Simulation summary

crystal	space group	method	remark	result	measured
LiLaBi$_2$	P4/nmm	r2SCAN+rVV10	-	V/N 28.2 Å3/atom	-
SrCu$_2$Ga	R$\bar{3}$m	r2SCAN	-	V/N 20.7 Å3/atom	volume = 20.96 Å³/atom (diffraction)
Hg2As3I	C2/c	r2SCAN, of the electrons alone, at long wavelengths	-	birefringence Δn 0.498; real part of the refractive index 3.679	-
Nb$_6$PdPt	Pm$\bar{3}$	r2SCAN+rVV10	-	formation enthalpy -0.31 eV atom⁻¹	-
SbPI$_6$	R3	r2SCAN+rVV10	-	calculated band gap 2.23 eV	-
MgPd$_6$SnB	P4$_2$/mmc	r2SCAN	-	V/N 14.9 Å3/atom	-
BaSrZr$_2$O$_6$	Pmc2$_1$	r2SCAN	without LO-TO splitting	highest optical phonon frequency at Γ 796 cm⁻¹	-
AgI (silver iodide)	Fm$\bar{3}$m	r2SCAN+rVV10	-	calculated density 6.97 g cm⁻³; cohesive energy of the solid 2.57 eV atom⁻¹	AgI (iodargyrite, P63mc): density = 5.69 g/cm³; AgI (phase not stated): cohesive energy = 453.23 kJ/mol, or 2.3487 eV per atom (enthalpy of atomisation at 298.15 K)